compound & space group & case & method & remark & result & lab value \\
\hline
LiAg & R-3m & - & PET-OMat-S (machine-learned potential) & - & atomic volume 16 A^3/atom & LiAg (Pm-3m): volume 15.90 Å³/atom (diffraction) \\
InNbSi2 & R3m & (11-20) surface, 5.2 Å film & DFT (PBEsol) & - & surface energy γ 1.1 J/m2 & - \\
Ru3 Sc2 Ti1 & #164 & - & r2SCAN meta-GGA & doubtful: it includes the strain energy of another functional's geometry & energy relative to the composition-weighted average of ScRu and TiRu in their Pm$\bar{3}$m forms 2.765 meV per atom & - \\
ordered W$_{0.25}$Mo$_{0.75}$(1 1 0) surface & #67 & 6.5 Å film & DFT (PBE) & - & surface energy γ 3.2 J/m2 & - \\
ordered Ta$_{0.5}$Nb$_{0.5}$P & #7 & - & DFT (PBEsol) & - & lowest Γ-point phonon frequency excluding acoustic modes (imaginary reported as negative) 137.6 1/cm & - \\
O9 Sr3 Ti2 Zr1 & #65 & - & DFT-LDA & - & direction-averaged hole mass m$_h$ (harmonic mean) 1.274 m0 & - \\
ordered Sn$_{0.25}$Si$_{0.25}$Ge$_{0.5}$O$_2$ & #71 & - & SevenNet-l3i5+D3(BJ) (machine-learned potential) & - & ΔE$_f$ -1.9 eV/atom & - \\
ZnSiN2 & P3m1 & (11-20) surface, 7.6 Å film & DFT (PBEsol) & - & surface energy γ 1.2 J/m2 & - \\
NbReSi & P31m & As substituting for Si (6-fold site), 1 in 9 & LAK & doubtful: it includes the strain energy of another functional's geometry & energy of substitution 1.0 eV & - \\
I2 Nb1 S1 Se1 & - & ultrathin sheet & r2SCAN meta-GGA & - & conduction band minimum below the vacuum level 3.8 eV & - \\
BiSb3Se2Te4 & - & neutral Sb-on-Se antisite (next to 1 Bi and 5 Sb) in a sheet, 20-atom cell & r2SCAN meta-GGA & - & calculated maximum gap around the Fermi energy 0.562 eV; calculated E$_{LUMO}$ − E$_{HOMO}$ 0.000 eV & - \\
monoclinic ZrO2 & P21/c & (001) surface, 10.6 Å film & HSE06@PBE & - & calculated energy band gap 5.8 eV & bulk ZrO2 (monoclinic, P21/c): band gap 5.83 eV (direct) \\
hafnium oxysulfide (HfOS) & #198 & (0 0 1) facet, 11.3 Å film & DFT (PBEsol) & - & surface energy γ 1.7 J/m2 & - \\
Ag2 Na1 & #227 & neutral interstitial N (N$_\text{i}$), 24-atom cell, Na-rich & DFT-LDA & doubtful: it includes the strain energy of another functional's geometry & energy of formation 2.2 eV & - \\
BiAsSb6Se12 & Pm & - & PBE+D3 & doubtful: it includes the strain energy of another functional's geometry & ΔE$_f$ -0.2 eV/atom & - \\
C1 Ge2 Si2 Sn1 & #156 & - & PET-OMat-S (machine-learned potential) & without LO-TO splitting & top zone-centre optical mode 704 1/cm & - \\
ordered Hf$_{0.25}$Zr$_{0.25}$Ti$_{0.5}$S$_2$ & #10 & substitutional vanadium impurity at the Ti site (site 1 of 2), 1 in 4 & mBJ & - & M$_{tot}$ per cell 1 Bohr magnetons; highest spin moment of any atom 0.891 Bohr magnetons & - \\
calcium boride (CaB$_6$) & #221 & substitutional C impurity at the B site (C$_\text{B}$), 4.17% C & r2SCAN meta-GGA & - & a 4.114 angstrom; average nearest-neighbor distance at the 5-coordinate dopant site 1.665 angstrom; atomic volume change ΔΩ/Ω$_0$ -1.897 % & - \\
Au1 Ni2 Sn1 & #225 & - & DFT (PBE) & - & ΔE$_f$ -0.1 eV/atom & - \\
Mg2 O4 Sn1 Zn1(1 1 0) surface & #107 & 4.3 Å film & DFT (PBEsol) & - & conduction band minimum below the vacuum level 2.8 eV & - \\
Cd3 Se2 Te1(11$\bar{2}$0) surface & #156 & 6.6 Å film & HSEsol & - & calculated energy band gap 2.3 eV & - \\
pseudobrookite-type trititanium pentaoxide(0 0 1) surface & - & 9.9 Å film & DFT (PBEsol) & - & surface energy γ 1.1 J/m2 & - \\
O3 Ru1 V1 & #161 & - & revPBE & doubtful: it includes the strain energy of another functional's geometry & ΔE$_f$ -1.5 eV/atom & - \\
MgGeN2 & P3m1 & under -0.5% of biaxial strain in the (0001) plane (on the ordered crystal's own axes) & HSE06 hybrid DFT & doubtful & calculated maximum gap around the Fermi energy 1.310 eV & MgGeN2 (Pna21): band gap 4.28 eV (film, optical transmittance) \\
NbMoS4 & Cm & sheet, 1 layer & PBE+D3(BJ) & - & WF 6.0 eV & - \\
C5 Mo1 Si4 & #156 & neutral Si self-interstitial (Si$_\text{i}$), 40-atom cell, from the pure elements & PET-OMat-S (machine-learned potential) & - & energy of formation 1.7 eV & - \\
Pd1 Si2 Ti1 & #26 & - & DFT (PBEsol) & - & atomic volume 14 A^3/atom & - \\
Si5 Sn1 & #156 & substitutional Bi impurity at the Sn site (Bi$_\text{Sn}$), 1 in 4 & DFT (PBEsol) & - & a 3.984 angstrom; lattice constant c 9.725 angstrom; average nearest-neighbor distance at the 4-coordinate dopant site 2.642 angstrom; atomic volume change ΔΩ/Ω$_0$ 0.397 % & - \\
WC-type tungsten mononitride(11$\bar{2}$0) surface & - & 7.1 Å film & vdW-DF-C09 & - & mean density of states in a window of roughly ±0.2 eV centred on E$_F$ 0.582 states/eV per atom & - \\
β-Si3N4 & P63/m & Al substituting for Si, 16.7% Al & DFT (PBEsol) & doubtful & M$_{tot}$ per cell 0.319 Bohr magnetons; highest spin moment of any atom 0.155 Bohr magnetons & - \\
ordered Sn$_{1.5}$Ge$_{1.5}$N$_4$ & #6 & neutral missing Sn atom (V$_\text{Sn}$) (site 1 of 3), 28-atom cell, from the pure elements & DFT (PBE) & - & energy of formation 7.6 eV & - \\
La2 Mg17 & #194 & substitutional In impurity at the Mg site (In$_\text{Mg}$) (12-fold site), 1 in 34 & LAK & doubtful: it includes the strain energy of another functional's geometry & energy of substitution -0.6 eV & - \\